Simulation summary

- NiAs-type chromium(II) selenide: r²SCAN volume 19 Å³/atom; vs measured: volume = 17.69 Å³/atom (diffraction)
- Ba3LaTa3O12 [R3m]: r²SCAN volume 14 Å³/atom